First-principles data

Task: estimate the rev-vdW-DF2 result for Hf3N2O3 (Cmcm) (+1.5% uniaxial strain along [001]).
Answer: hole effective mass (harmonic mean over directions) 0.984 m0

Task: estimate the vdW-DF-cx result for monoclinic HfO2 (P2_1/c, monoclinic) (biaxial ε∥ = -2.25%, (001) plane) (remark: doubtful).
Answer: hole effective mass (harmonic mean over directions) 3.266 m0

Task: estimate the PBEsol+D3 result for MgZn2O3 (P3m1, trigonal) (remark: doubtful).
Answer: hole effective mass (harmonic mean over directions) 0.615 m0

Q: What does SCAN give for Li4PtPdF12 (R-3m, rhombohedral) (remark: doubtful)?
A: The hole effective mass (harmonic mean over directions) is 8.236 m0.

Task: estimate the PBE+U result for Cu2GaAlO4 (C2/m, monoclinic) (remark: doubtful).
Answer: hole effective mass (harmonic mean over directions) 2.551 m0

Q: What does DFT-PBEsol give for AuCu2I3 (P3m1, trigonal) (uniaxial strain ∥ [11-20]: +2.4%, transverse dimensions constant)?
A: The hole effective mass (harmonic mean over directions) is 0.299 m0, the E_strain is 2.664 meV/atom and the uniaxial stress (+ tensile, − compressive) is 1.294 GPa.

Q: What does DFT-PBE give for 3R-MoS2 ((0001) plane strained biaxially by +1%, remaining dimensions unchanged)?
A: The hole effective mass (harmonic mean over directions) is 0.651 m0.
In the lab, unstrained MoS2 (2H, P63/mmc) shows a hole mass of 0.8 m_e (in the basal plane, 20 K, ARPES).

Q: What does DFT-PBE give for MgZnHfSiO6 (R3, rhombohedral)?
A: The hole effective mass (harmonic mean over directions) is 1.458 m0.

Task: estimate the AM05 result for In2Ga2AlN5 (C222_1, orthorhombic) (+1% strain applied along the [010] axis).
Answer: hole effective mass (harmonic mean over directions) 0.270 m0

Task: estimate the TPSS result for KNaMg2As2 (P4mm, tetragonal) (remark: doubtful).
Answer: hole effective mass (harmonic mean over directions) 0.356 m0

Task: estimate the DFT-PBEsol result for BePbSSe (R3m, rhombohedral) (remark: doubtful).
Answer: hole effective mass (harmonic mean over directions) 0.421 m0

Q: What does DFT-PBEsol give for a free-standing 2D crystal of HfPtS2Se2 (both in-plane lattice constants changed by +1.6%)?
A: The hole effective mass (harmonic mean over directions) is 0.331 m0, the E_strain is 4.540 meV/atom and the average in-plane stress (tensile positive) is 1.325 N/m.